Calculated properties

At the PBEsol+U level, chromatite (calcium chromate) (at 5 GPa) shows a calculated lowest direct band-gap energy E_dir of 2.364 eV.
At the r2SCAN+D3(BJ) level, BiScSb2Se2Te4 (Pm) (+0.5% biaxial strain in the (010) plane) shows a calculated lowest direct band-gap energy E_dir of 1.019 eV.
According to DD-RSH-CAM, ramsdellite-type titanium dioxide (+2.4% biaxial strain in the (100) plane) has a calculated lowest direct band-gap energy E_dir of 5.274 eV. As measured, unstrained TiO2 (anatase, I41/amd) has a smallest direct gap of 3.5 eV.
At the HSE06 hybrid DFT level, Pb2Sb2O4BrCl (Amm2) (-0.8% uniaxial strain along [001]) shows a calculated lowest direct band-gap energy E_dir of 2.804 eV.
According to HISS, Al3In3NP5 (P3m1) (at 3 GPa) has a calculated lowest direct band-gap energy E_dir of 0.700 eV.
At the HSE06 hybrid DFT level, Mg4AsPN6 (Cm) shows a calculated lowest direct band-gap energy E_dir of 5.025 eV.
According to DSH, ZrSiC2 (P3m1) (at 2.5 GPa) has a calculated lowest direct band-gap energy E_dir of 1.388 eV.
At the DFT (PBEsol) level, sodium zirconate (C2/c) (on the lattice of Na2TiO3) shows a calculated lowest direct band-gap energy E_dir of 3.940 eV.
At the r2SCAN meta-GGA level, Cd4S2SeTe (R3m) shows a calculated lowest direct band-gap energy E_dir of 0.344 eV.
At the vdW-DF2 level, Zn2Cd2MgSe5 (R3m) (on the lattice of MgCd2Zn2S5) shows a calculated lowest direct band-gap energy E_dir of 1.144 eV.
According to evGW@r2SCAN, AlSiTe3 (C2/m) (+1.5% biaxial strain in the (001) plane, other dimensions held) has a calculated lowest direct band-gap energy E_dir of 2.081 eV.
According to HSE06 hybrid DFT, TlKRb2Cl4 (P2/m) has a calculated lowest direct band-gap energy E_dir of 5.143 eV.
At the HSE06+D3(BJ) level, TiPtSSe3 (Pm) (+1.5% biaxial strain in the (100) plane) shows a calculated lowest direct band-gap energy E_dir of 0.653 eV, a total energy per atom referenced to zero strain of 4.373 meV/atom and a direction-averaged in-plane stress σ_ip (positive for tension) of 2.508 GPa.
At the PBEsol+D3(BJ) level, orthorhombic silicon disulfide (+1.5% uniaxial strain along [100]) (remark: doubtful: it relaxed to a cell whose proportions differ from the given one's by over 8%) shows a calculated lowest direct band-gap energy E_dir of 2.723 eV.
At the B3PW91 level, aluminum nitride (P42/mnm) (+1% biaxial strain in the (110) plane) shows a calculated lowest direct band-gap energy E_dir of 5.493 eV. As measured, AlN (F-43m) has a smallest direct gap of 5.93 eV (film, spectroscopic ellipsometry).
At the DSH level, Ba2LaO3F (P4/nmm) shows a calculated lowest direct band-gap energy E_dir of 5.490 eV.